First-principles data

[MACE-MPA-0 (machine-learned potential)] Sc2AsSe (R-3m), (11-20) slab, 5.7 Å film: surface energy per unit area = 1.04 J/m2
[DFT-HSE06] CaV2O6 (C2/m), chromium atom occupying a vanadium lattice site (Cr_V), 1 in 6 (remark: doubtful): theoretical maximum bandgap in the neighbourhood of the Fermi energy = 3.292 eV
[DFT-r2SCAN] MgCdZn3Te5, slab model of the (010) surface, about 9 Å thick (on the ordered crystal's own axes), with S for the outermost Te: IP = 5.71 eV
[DFT-PBEsol] Zr8N3O2 (C2/m): bulk modulus = 191 GPa
[DFT-HSE06] Cu8SiGe3 (I4mm) (remark: doubtful: it includes the strain energy of another functional's geometry): enthalpy of formation = 0.07 eV per atom
[DFT-HSE06] NbPd2 (Immm), (010) slab, 7.8 Å film: mean density of states in a window of roughly ±0.2 eV centred on EF = 0.597 states/eV per atom
[DFT-HSE06] CuBS2 (I-42d), Sb substituting for Cu, 1 in 8 (remark: doubtful): theoretical maximum bandgap in the neighbourhood of the Fermi energy = 0.819 eV [measured: undoped CuBS2 (I-42d): band gap = 3.61 eV (powder, UV-Vis diffuse reflectance)]
[TASK] MgZn2HgSTe3 (Amm2): theoretical electronic band gap = 0.99 eV
[DFT-PBEsol] SnAs, slab model of the (10-10) surface, about 10 Å thick: work function φ = 4.78 eV
[DFT-PBEsol] Ir4Cu3O12 (Im-3), neutral iridium interstitial (Ir_i), 38-atom cell: mean density of states in a window of roughly ±0.4 eV centred on EF = 0.652 states/eV per atom
[WC] PdSO4 (C2/c), P substituting for O (site 2 of 2), 1 in 32 (remark: doubtful: it includes the strain energy of another functional's geometry): substitution energy = 2.64 eV
[DFT-HSE06] orthorhombic YVO3, (100) slab, 5.6 Å film: highest spin moment of any atom = 1.548 Bohr magnetons
[DFT-PBEsol] HfTi2Al4 (I4/mmm), (101) slab, 16.6 Å film: mean density of states in a window of roughly ±0.2 eV centred on EF = 0.863 states/eV per atom
[DFT-PBEsol] CaMg2LaAg4 (R-3m), neutral silver monovacancy (VAg) (14-fold site), 32-atom cell: mean density of states in a window of roughly ±0.4 eV centred on EF = 0.579 states/eV per atom
[DFT-r2SCAN] HfTi4Al2C3 (R3m), niobium atom occupying a hafnium lattice site (NbHf), 1 in 4: a-axis length = 3.102 Å, length of lattice vector c = 48.85 Å, mean dopant-site bond length (CN = 3) = 2.174 Å, per-atom volume change ΔV/V0 = -0.729 %
[PET-OMat-S (machine-learned potential)] SrCo2Ga5 (Immm), neutral cobalt antisite on the gallium site (CoGa) (8-fold site), 32-atom cell, from the pure elements: E_form = 1.16 eV
[SCAN+rVV10] Ca3Ag3AsSb2 (P-62m): average volume per atom = 23.2 Å3/atom
[SCAN] Sr2Ca2Mg2P2BiSb (Cm) (remark: doubtful: the pseudopotential, basis or grid may have caused an error): theoretical electronic band gap = 0.95 eV
[TASK] BaAl2Sn2 (P4/nmm): theoretical electronic band gap = 0.00 eV
[DFT-PBEsol] Mn5Fe (P-6m2): density = 8.877 g/cm3, ⟨dNN⟩ = 2.273 Å, a-axis length = 3.840 Å, length of lattice vector c = 4.842 Å, average distance from Fe to its 11 nearest neighbors = 2.418 Å, average distance from Mn to its 11 nearest neighbors = 2.456 Å
[DFT-HSE06] Pd5Ni (P4/mmm), (101) slab, 5.3 Å film: net magnetization = 0.50 μB per atom
[DFT-r2SCAN] MgBi2O6 (P4_2/mnm), niobium atom occupying a bismuth lattice site (NbBi), 1 in 8: substitution energy = -6.77 eV
[SevenNet-0 (machine-learned potential)] V2CrB6 (P6/mmm), (10-10) slab, 8.9 Å film: surface energy per unit area = 2.46 J/m2
[DFT-r2SCAN] PbMn2Cl6 (P-31m), (11-20) slab, 9.7 Å film: ⟨dNN⟩ = 2.514 Å, slab thickness d between the centres of the outermost atoms = 8.866 Å, shortest interatomic distance = 2.427 Å